[DFT-PBEsol] CrB-type NbB in Cmcm, +3% biaxial strain in the (010) plane: density of states N(E) averaged over approximately EF ± 0.2 eV = 0.234 states/eV per atom, mean magnitude of the group velocity on the Fermi surface = 5.482 10⁵ m/s, elastic strain energy = 37.59 meV atom⁻¹, average in-plane stress (σxx + σyy)/2 (tensile > 0) = 17.21 GPa
[PBEsol+DMFT] CrPt4 in I4/m (remark: not the ground state): max. long-lived d moment (PM state) = 3.457 Bohr magnetons, largest instantaneous d-shell magnetic moment = 3.722 Bohr magnetons
[PET-MAD-S 1.6 (machine-learned potential)] Pd2PtCoSi5 in P3m1, No. 156, +1.5% uniaxial strain along [0001]: atomic volume = 15 Å³ per atom
[MACE-MPA-0 (machine-learned potential)] L12 GaFe3: atomic volume = 12 Å³ per atom [expt.: volume = 12.45 Å³/atom (diffraction)]